r2SCAN meta-GGA gives Zr3CN in R3c a lattice constant a of 5.701 Å and a lattice constant c of 15.96 Å.

DFT (PBEsol) gives a (010) slab of zirconium nickel zinc germanide (Zr2NiZnGe2) in #71 (t_film = 7.7 Å) a density of states within about 0.2 eV of the Fermi level of 0.672 states/eV per atom.

DFT (PBE) predicts that yttrium copper cobalt phosphide (YCuCoP2) in #119 has a bulk modulus of 135 GPa.

SCAN predicts that a neutral germanium-site vacancy (V_Ge) in L21 Co2FeGe (32-atom host supercell) (remark: doubtful) has a density of states within about 0.4 eV of the Fermi level of 0.241 states/eV per atom and a spin polarisation near the Fermi level of 49.63 %.

SCAN predicts that tetragonal HfSrO3 in #140 (remark: doubtful: it includes the strain energy of another functional's geometry) has a formation energy of -3.76 eV/atom. Measurements on HfSrO3 (Pnma) find a formation enthalpy of -1784 kJ/mol (298 K, Kubaschewski's thermochemical tables).

DFT (PBEsol) gives BiSbSTe2 in #6 a lattice constant a of 7.258 Å, a lattice constant b of 4.196 Å, a lattice constant c of 10.37 Å, a density of 6.720 g/cm³, a mean distance to the nearest neighbour of 2.826 Å and a β of the conventional cell of 104.7 °.

PET-OMat-S+D3(BJ) (machine-learned potential) predicts that strontium aluminum indium nitride (Sr6AlInN6) in #174 has a volume of 19.6 Å³/atom.

r2SCANh predicts that indium-site cadmium (Cd_In) (site 2 of 6) in In6As5Sb in #156 (Cd doping level: 16.7%) has a calculated gap between filled and empty levels of 0.000 eV.

DFT-LDA gives the Mn-Fe-Ni compound Mn2FeNi in #99 (remark: doubtful) a net magnetic moment of 0.44 μB/atom.

DFT (PBE) gives Pb substituting for Al in Ga3AlP2As2 in P1 (1 in 4) (remark: doubtful: the moment doesn't fit the electron count, so bands are partly filled on this k-mesh) a net spin moment of the cell of 0.555 μB and a largest spin moment on one atom of 0.052 μB.

r2SCAN meta-GGA gives a (10-10) film of MoP (about 14 Å thick, with As for the outermost P) a work function of 4.69 eV.

r2SCAN meta-GGA predicts that Hf substituting for Y in C14 YOs2 in P63/mmc (8.33% Hf) has a lattice constant a of 5.261 Å, a lattice constant c of 8.896 Å, a mean distance from the doped site to its 16 nearest neighbours of 3.121 Å and a change in volume per atom of -0.622 %.